rhombohedral Co3PO4F3 [R3] was studied in MACE-MPA-0 (machine-learned potential) (remark: doubtful: it relaxed to a cell whose proportions differ from the given one's by over 8%), where its Hill-averaged shear modulus G_H equals 15.10 GPa, its Hill Young's modulus E_H equals 37.03 GPa, its single-crystal elastic constant C11 equals 37.06 GPa, its single-crystal elastic constant C12 equals 8.42 GPa, its single-crystal elastic constant C13 equals 19.05 GPa and its single-crystal elastic constant C33 equals 39.69 GPa.

trigonal Si2CGe [P3m1] (at a pressure of 8 GPa) was studied in GGA-PBE, where its DOS near E_F (about ±0.2 eV) equals 0.324 states/eV per atom.

Within r2SCAN+D3(BJ), Bi3SbTe6 [Pm] (-1.2% uniaxial strain along [100]) is found to have an atomic volume of 34.3 Å³/atom.

Within r²SCAN, BeLa2Sb2Se [P-6m2] is found to have an atomic volume of 36.4 Å³/atom.

Within GGA-PBEsol, cubic aluminum nitride [Fm-3m] (remark: doubtful) is found to have a ΔE relative to the WZ phase of 103.6 meV/atom.

Within GGA-PBEsol, rhombohedral lithium nitrate [R-3c] (under uniaxial strain of +2.25% in the [11-20] direction, other dimensions fixed) is found to have an average distance from each atom to its closest neighbor of 1.434 angstrom, a shortest bond length from O to its first coordination sphere of 1.261 angstrom and a maximum first-shell bond length around oxygen of 1.261 angstrom.

Within PET-OMAD-S+D3(BJ) (machine-learned potential), trigonal PbSi5C6 [P3m1] is found to have a single-crystal elastic constant C44 of 106.4 GPa.

Pt2Mo-type VNi2 [Immm] was studied in GGA-PBE, where its DOS near E_F (about ±0.2 eV) equals 0.903 states/eV per atom, its avg. Fermi velocity v_F equals 3.330 10⁵ m/s, its ħω_p (directional average) equals 5.197 eV and its ρ × λ (directional average) equals 6.768 10⁻¹⁶ Ω m².

Within GGA-PBE, monoclinic hafnium oxide [P21/c] is found to have an atomic volume of 11.5 Å³/atom. In the lab, it shows a volume of 11.53 Å³/atom (diffraction).

ZnSiN2 [R3m] was studied in GGA-PBE, where its Θ_D (elastic) equals 657.8 K.

Within r²SCAN, rhombohedral Ca3MnNiO6 [R-3c] is found to have a largest local spin magnetic moment μ_spin of 2.830 μB. Experiment gives Ca3MnNiO6 (R-3c) an ordered moment of 2.2 μB (for Mn, neutron powder diffraction).

Within SCAN, hexagonal Pd2CoNi [P-6m2] is found to have a calculated electronic band gap of 0.00 eV.

tetragonal CaPb3Se2S2 [P4/mmm] was studied in GGA-PBEsol, where its incompressibility equals 57 GPa.

WCl2Br2 [Cm] (at 3 GPa) was studied in PBE+D3(BJ), where its atomic volume equals 22.7 Å³/atom.

rhombohedral PbZn4Se5 [R3m] was studied in LAK, where its CBM effective mass equals 1.01 m0.

Within rigid-ion Morse (force field), SrTiO3 [Amm2] is found to have a ΔE (vs. R3m phase) of 0.00 meV/atom.